crystal	symmetry	observed	functional	result
TiLiO₂	I4₁/a	-	r²SCAN+U	V/N 9.5 Å³/atom
Re₃InSe₄Br₂	P1̄	-	r²SCAN+rVV10	mass density 7.59 g/cm3; energy relative to competing phases 32 meV per atom; atomization energy per atom 4.59 eV atom⁻¹
Sc₂GdCeO₆	P2₁/m	-	r²SCAN+U	V/N 12.8 Å³/atom
ordered Mg₀.₅Zn₀.₅S	Pmc2₁	-	r²SCAN	total magnetic moment per atom 0.00 μ_B/atom
Zr4SnB2Te	P-6m2	-	r²SCAN	V/N 19.4 Å³/atom
AgSrSF	P4/nmm	-	r²SCAN	enthalpy of formation -2.27 eV atom⁻¹
TiSrGeO₅	C2/c	-	r²SCAN	K0 126 GPa
Ag2TeS3	Cc	volume = 22.90 Å³/atom (diffraction)	r²SCANh	V/N 23.8 Å³/atom
RhBS₂	I4̄2d	-	r²SCAN+rVV10	V/N 13.9 Å³/atom
Au₃Rb₂CsP₂	R3̄m	-	HSE	calculated minimum direct band gap 1.83 eV; calculated band-gap energy (incl. SOC) 1.70 eV
Gd₂KCl₄F₃	Cmmm	-	r²SCAN	enthalpy of formation -3.23 eV atom⁻¹
Bi₃Sn₆Pt₄Sb₃	R3	-	r²SCAN	enthalpy of formation -0.32 eV atom⁻¹
CdSi₄P₄Cl₂	P3̄m1	-	r²SCAN+rVV10	enthalpy of formation -0.49 eV atom⁻¹
Au₃Ca₃Sb₄	I4̄3d	-	GGA-PBE	enthalpy of formation -0.66 eV atom⁻¹
TlGeTe₃	R3̄	-	r²SCAN+rVV10	total magnetic moment per atom 0.00 μ_B/atom
1T-WTe2	P-3m1	WTe2 (Pmn21): formation enthalpy = -38 kJ/mol (single crystal, 298.15 K, fluorine combustion calorimetry)	r²SCAN+rVV10	enthalpy of formation 0.12 eV atom⁻¹
Mn₃Na₂CsAs₃	P4/nmm	-	r²SCAN	V/N 24.2 Å³/atom
Mn₆CdO₈	Fm3̄m	-	r²SCAN	V/N 10.9 Å³/atom
cubic double perovskite strontium chromium rhenium oxide	-	-	r²SCAN	G-modulus 98 GPa; E 250 GPa
Hf₃CeN₅	Cmcm	-	GGA-PBE	G-modulus 129 GPa; E 319 GPa
Ti4N5	Cmcm	-	r²SCAN	enthalpy of formation -1.70 eV atom⁻¹
FeLiF₃	P1̄	-	GGA-PBE	mass density 3.58 g/cm3; atomization energy per atom 4.32 eV atom⁻¹
MnCuF₄	Cc	-	r²SCAN	highest magnetic moment on any atom 3.99 Bohr magnetons; magnetisation μ0M 0.64 T; absolute DOS spin polarization at EF 100 %; energy change from FM to the most stable non-FM ordering -33 meV per magnetic atom
SrCO₃ (strontium carbonate)	Cmc2₁	SrCO3 (Pnma): volume = 12.84 Å³/atom (diffraction), formation enthalpy = -2.5291 eV/atom (298 K)	the learned potential PET-MAD, at its own relaxed structure and not DFT's	average atomic volume calculated with a machine-learning force field (MLFF) 12.55 Å³/atom; MLIP formation energy -2.485 eV atom⁻¹; ΔE above competing phases (ML potential) 66 meV per atom
SnS	Ama2	SnS (alpha-SnS, orthorhombic Pnma): smallest direct gap = 1.39 eV (single crystal, 27 K, spectroscopic ellipsometry)	HSE	calculated minimum direct band gap 1.14 eV
LuSiF7	P21	-	r²SCAN	V/N 12.0 Å³/atom
NiBO₃	R3̄	-	r²SCAN+rVV10	enthalpy of formation -1.82 eV atom⁻¹
ordered W₀.₅Mo₀.₅Cl₂	Cm	-	r²SCAN+U+rVV10	calculated minimum direct band gap 3.55 eV
MgLa₂Ge₂	P4/mbm	-	GGA-PBE	enthalpy of formation -0.76 eV atom⁻¹
FeSbO₃F	Amm2	-	r²SCAN+U	enthalpy of formation -1.81 eV atom⁻¹
RbScF4	P21/m	-	r²SCAN+rVV10	K0 31 GPa
(SeS7)2(I2)	P-1	-	r²SCAN+D4	calculated E_gap 2.13 eV